Computed values

Ga2CO (R-3m) was studied in MACE-MPA-0 (machine-learned potential), where its elastic constant C11 equals 283.5 GPa, its elastic constant C12 equals 145.0 GPa, its elastic constant C13 equals 109.5 GPa, its elastic constant C33 equals 330.4 GPa and its elastic constant C44 equals -21.90 GPa.
Within SevenNet-0 (machine-learned potential), TiNiTl (P-62m) (remark: doubtful: it relaxed to a cell whose proportions differ from the given one's by over 8%) is found to have an elastic constant C11 of 88.18 GPa, an elastic constant C12 of 155.1 GPa, an elastic constant C13 of 109.7 GPa, an elastic constant C33 of 131.2 GPa and an elastic constant C44 of 49.88 GPa.
Within DFT-PBEsol, Nb (Fm-3m) (remark: doubtful: the cell is unstable against strain in DFT) is found to have an elastic constant C11 of -28.50 GPa, an elastic constant C12 of 276.5 GPa and an elastic constant C44 of -64.13 GPa.
Within DFT-r2SCAN, TlRbH2 (P4/mmm) (keeping the CsRbH2 lattice) is found to have an elastic constant C11 of 31.60 GPa, an elastic constant C12 of -4.65 GPa, an elastic constant C13 of -6.16 GPa, an elastic constant C33 of 37.95 GPa and an elastic constant C44 of -18.18 GPa.
W3Ta4 (R-3m) was studied in EAM (force field) (remark: doubtful: it relaxed to a cell whose proportions differ from the given one's by over 8%), where its elastic constant C11 equals 208.3 GPa, its elastic constant C12 equals 118.7 GPa, its elastic constant C13 equals 75.63 GPa, its elastic constant C33 equals 243.9 GPa and its elastic constant C44 equals -27.13 GPa.
Within PET-OMAD-S (machine-learned potential), ZnPbSSe (P3m1) is found to have an elastic constant C11 of 58.34 GPa, an elastic constant C12 of 28.33 GPa, an elastic constant C13 of 28.10 GPa, an elastic constant C33 of 66.97 GPa and an elastic constant C44 of -22.09 GPa.
Within PET-OMat-S (machine-learned potential), Re3CuZn4 (Im-3m) is found to have an elastic constant C11 of 137.2 GPa, an elastic constant C12 of 219.5 GPa, an elastic constant C44 of 130.8 GPa and a highest Γ-point phonon frequency of the simulation cell of 258.7 cm^-1.
Cd2AgAl (F-43m) was studied in DFT-PBE (remark: doubtful: the cell is unstable against strain in DFT), where its elastic constant C11 equals 33.38 GPa, its elastic constant C12 equals 67.43 GPa and its elastic constant C44 equals -9.09 GPa.
Na2PtO6 (R-3) was studied in PET-OMat-S (machine-learned potential), where its elastic constant C11 equals 66.76 GPa, its elastic constant C12 equals 48.62 GPa, its elastic constant C13 equals 61.63 GPa, its elastic constant C33 equals 132.6 GPa and its elastic constant C44 equals 20.42 GPa.
Within PET-OMat-S (machine-learned potential), ZnY2SnS6 (P-6m2) is found to have an elastic constant C11 of 64.89 GPa, an elastic constant C12 of 65.87 GPa, an elastic constant C13 of 57.77 GPa, an elastic constant C33 of 83.44 GPa and an elastic constant C44 of 32.27 GPa.
Within PET-OMat-S (machine-learned potential), YAlP2 (P3m1) is found to have an elastic constant C11 of 81.59 GPa, an elastic constant C12 of 40.20 GPa, an elastic constant C13 of 48.90 GPa, an elastic constant C33 of 106.0 GPa and an elastic constant C44 of -5.93 GPa.
Within DFT-PBE, fcc Ni is found to have an elastic constant C11 of 271.2 GPa, an elastic constant C12 of 155.5 GPa, an elastic constant C44 of 129.2 GPa, a ν_H of 0.292, a longitudinal sound velocity v_l (polycrystalline) of 6.009 km s⁻¹ and a transverse wave speed c_T in a polycrystalline solid of 3.255 km s⁻¹. In experiments on it, the C11 is 247 GPa (fcc, 300 K), the C12 is 150 GPa (10 MHz pulse-echo), the C44 is 124.7 GPa (single crystal, 293 K, adiabatic), the Poisson's ratio is 0.31 (fcc, 298 K), the longitudinal speed of sound is 5.79 km/s (polycrystal) and the transverse speed of sound is 3.15 km/s (298 K, isotropic average from elastic moduli).